- tetragonal indium orthoarsenate (space group I41/amd): DFT (r2SCAN) In-projected ⟨ω_ph⟩ 160 1/cm, As-projected ⟨ω_ph⟩ 334 1/cm, O-projected ⟨ω_ph⟩ 459 1/cm
- Pb2NdAl3O8 (space group Pn-3m), at 300 K: DFT (r2SCAN) frequency at 50% cumulative lattice thermal conductivity 64 1/cm, frequency at 90% cumulative lattice thermal conductivity 489 1/cm
- orthorhombic nickel orthoarsenate: r2SCAN+U and HSE06 static ε_r 8.0
- half-Heusler ScPtSb, at T = 300 K: DFT (r2SCAN) frequency at 50% cumulative lattice thermal conductivity for 100 nm grains 68 1/cm, frequency at 90% cumulative lattice thermal conductivity for 100 nm grains 145 1/cm
- trigonal Cu2 La1 O4 Y1 (space group P-3m1), valence-band holes: r2SCAN+SOC S at carrier concentration 1e+18 cm⁻³ and T = 300 K 800 μV/K, S at carrier concentration 1e+19 cm⁻³ and T = 300 K 602 μV/K, S at carrier concentration 1e+20 cm⁻³ and T = 300 K 404 μV/K, S at carrier concentration 1e+21 cm⁻³ and T = 300 K 210 μV/K
- monoclinic Ca1 Ga4 O7 (space group C2/c): DFT (r2SCAN) Raman shift of the strongest line 539 1/cm, percentage of the total Raman spectral area in the strongest line 37, scattering efficiency of the strongest Raman-active phonon 62 ×10⁻⁹ per cm per sr, total Raman scattering efficiency S 170 ×10⁻⁹ per cm per sr, average high-frequency dielectric constant ε_∞ 3.15
- Cu2Si2As3P (space group C2), at 300 K: DFT (r2SCAN) cubic anharmonicity of the forces at classical thermal amplitudes as a percentage of the harmonic term 21, 100 × τ_4ph⁻¹/τ_total⁻¹ for heat-carrying modes 10, percent of lattice heat conduction due to interband phonon tunneling 1
- CuAuAl2Te4 (space group I-4): r2SCAN+rVV10 1D u_rms(Cu) at 0 K 0.053 Å, 1D u_rms(Au) at 0 K 0.047 Å, 1D u_rms(Al) at 0 K 0.055 Å, 1D u_rms(Te) at 0 K 0.040 Å
- CsGa7 (space group R-3m): HSE06+SOC σ_a/τ (undoped, 300 K) 190 ×10¹⁸ per Ω m s, σ_a/τ (undoped, 600 K) 180 ×10¹⁸ per Ω m s, σ_a/τ (undoped, 900 K) 170 ×10¹⁸ per Ω m s, ratio of c-axis electrical conductivity to relaxation time at 300 K without doping 23 ×10¹⁸ per Ω m s, ratio of c-axis electrical conductivity to relaxation time at 600 K without doping 19 ×10¹⁸ per Ω m s, ratio of c-axis electrical conductivity to relaxation time at 900 K without doping 17 ×10¹⁸ per Ω m s
- LuBi2O4Cl (space group P4/mmm): DFT (r2SCAN) mean atomic volume 16.4 Å^3/atom; vs experiment: volume = 16.18 Å³/atom (diffraction)
- tetragonal Ba4 Hf3 O10 (space group I4/mmm): DFT (r2SCAN) 1D u_rms(Ba) at 298 K 0.081 Å, 1D u_rms(Hf) at 298 K 0.055 Å, 1D u_rms(O) at 298 K 0.095 Å
- monoclinic Ag1 B1 S2 (space group C2/c): r2SCAN+rVV10 first-neighbor distance r(B–S) 1.92 Å, first-neighbor distance r(Ag–S) 2.46 Å